{"formula": "CsMg4SbBi2", "sg": "P4/mmm, #123", "xc": "DFT (LDA)", "formation enthalpy [eV atom⁻¹]": -0.46}
{"formula": "VNi3Si2", "sg": "P-6m2, #187", "xc": "RPA@PBEsol", "remark": "doubtful: it includes the strain energy of another functional's geometry", "formation enthalpy [eV atom⁻¹]": -0.20}
{"formula": "Na2OsRuF12", "sg": "C2, #5", "xc": "DFT (r2SCAN)", "remark": "doubtful: it includes the strain energy of another functional's geometry", "formation enthalpy [eV atom⁻¹]": -2.31}
{"formula": "NaBaZnSb", "sg": "F-43m, #216", "xc": "DFT (r2SCAN)", "formation enthalpy [eV atom⁻¹]": -0.56}
{"formula": "Cu2SnSiP4", "sg": "Aem2, #39", "xc": "DFT (PBEsol)", "formation enthalpy [eV atom⁻¹]": -0.06}
{"formula": "NbNi", "sg": "Pmma, #51", "xc": "DFT (r2SCAN)", "formation enthalpy [eV atom⁻¹]": -0.13, "measured": "Nb6.5Ni6.5 (alloy, R-3m): formation enthalpy -293.8 kJ/mol (calorimetry)"}
{"formula": "CoNi3Pd2", "sg": "P3m1, #156", "xc": "MACE-MPA-0 (machine-learned potential)", "formation enthalpy [eV atom⁻¹]": 0.06}
{"formula": "zinc-blende ZnSe", "case": "started as R3m", "xc": "DFT (r2SCAN)", "formation enthalpy [eV atom⁻¹]": -0.85, "measured": "formation enthalpy -163 kJ/mol (298 K)"}
{"formula": "YCuTe2", "sg": "C2/m, #12", "xc": "SCAN", "remark": "doubtful: it includes the strain energy of another functional's geometry", "formation enthalpy [eV atom⁻¹]": -1.02}
{"formula": "CoPt2PdSi4", "sg": "Pm, #6", "xc": "PET-OMat-S (machine-learned potential)", "formation enthalpy [eV atom⁻¹]": -0.59}
{"formula": "LaCo2P", "sg": "Cmmm", "case": "spins ferromagnetic", "xc": "DFT (PBEsol)", "formation enthalpy [eV atom⁻¹]": -0.69}
{"formula": "FeCo3Pd", "sg": "Imm2, #44", "xc": "hybrid DFT (HSE06)", "remark": "doubtful: it includes the strain energy of another functional's geometry", "formation enthalpy [eV atom⁻¹]": -0.14}
{"formula": "Ti3Rh6Fe2Co", "sg": "C2/m", "xc": "DFT (PBEsol)", "formation enthalpy [eV atom⁻¹]": -0.49}
{"formula": "V3GeN2", "sg": "P63/mmc, #194", "xc": "MACE-MPA-0 (machine-learned potential)", "formation enthalpy [eV atom⁻¹]": -0.84}
{"formula": "Si4CGe3", "sg": "P3m1, #156", "xc": "optB88-vdW", "formation enthalpy [eV atom⁻¹]": 0.30}
{"formula": "ScPd6Sn2", "sg": "P-62m, #189", "xc": "PET-MAD-S 1.6 (machine-learned potential)", "formation enthalpy [eV atom⁻¹]": -0.59}
{"formula": "Sc2VAsO8", "sg": "I-4", "xc": "DFT (r2SCAN)", "formation enthalpy [eV atom⁻¹]": -2.83}
{"formula": "In2MnZr2S6", "sg": "C2/m, #12", "xc": "DFT (r2SCAN)", "remark": "doubtful: it includes the strain energy of another functional's geometry", "formation enthalpy [eV atom⁻¹]": -1.27}
{"formula": "BaIn6Si2", "sg": "P4/mmm, #123", "xc": "hybrid DFT (HSE06)", "formation enthalpy [eV atom⁻¹]": -0.07}
{"formula": "GaAl3BN5", "sg": "Cm, #8", "xc": "PET-OMat-S (machine-learned potential)", "formation enthalpy [eV atom⁻¹]": -1.06}
{"formula": "Fe2Co", "sg": "Cmcm", "xc": "DFT (PBEsol)", "formation enthalpy [eV atom⁻¹]": -0.01}
{"formula": "CaMgAg3AuIn2", "sg": "R3m, #160", "case": "R3m order with 17% unlike pairs", "xc": "rMS-RPBEl", "remark": "doubtful: it includes the strain energy of another functional's geometry", "formation enthalpy [eV atom⁻¹]": -0.31}
{"formula": "Cu4ZnPb", "sg": "P-1", "xc": "DFT (PBEsol)", "formation enthalpy [eV atom⁻¹]": 0.11}
{"formula": "Sr2Sc2O5", "sg": "P4/mmm, #123", "xc": "DFT (LDA)", "remark": "doubtful: it includes the strain energy of another functional's geometry", "formation enthalpy [eV atom⁻¹]": -3.50}
{"formula": "Hf5S2Se4Te4", "sg": "P3m1, #156", "xc": "HSE06+D3(BJ)", "remark": "doubtful: it includes the strain energy of another functional's geometry", "formation enthalpy [eV atom⁻¹]": -1.35}
{"formula": "Ge6SnSSe6", "sg": "R3m, #160", "xc": "DFT (PBEsol)", "formation enthalpy [eV atom⁻¹]": -0.27}
{"formula": "Rb3SbSeTe3", "sg": "R3m, #160", "xc": "hybrid DFT (HSE06)", "formation enthalpy [eV atom⁻¹]": -0.82}
{"formula": "Hf5Cd4Al", "sg": "P4/mmm, #123", "xc": "r2SCAN+SOC", "formation enthalpy [eV atom⁻¹]": -0.08}
{"formula": "B2 MgY", "xc": "MACE-MPA-0 (machine-learned potential)", "formation enthalpy [eV atom⁻¹]": -0.11, "measured": "formation enthalpy -25.3 kJ/mol (by calorimetry)"}
{"formula": "Zr2FeIr2CoAl2", "sg": "P-4m2, #115", "xc": "DFT (PBEsol)", "formation enthalpy [eV atom⁻¹]": -0.70}
{"formula": "C4H14Br2CoN2O6", "sg": "P21/c, #14", "xc": "DFT (PBEsol)", "formation enthalpy [eV atom⁻¹]": -0.73}
{"formula": "In2Al2As3Sb", "sg": "R3m, #160", "xc": "DFT (r2SCAN)", "formation enthalpy [eV atom⁻¹]": -0.38}